Simulation summary

When BaAgSb in P63/mmc is calculated with HSE, the volume per atom is 31.9 Å³ per atom. In experiments on BaAgSb (P63/mmc), the volume is 30.99 Å³/atom (diffraction).
When OsN2F4 in No. 12 is calculated with r²SCAN, the volume per atom is 16.3 Å³ per atom.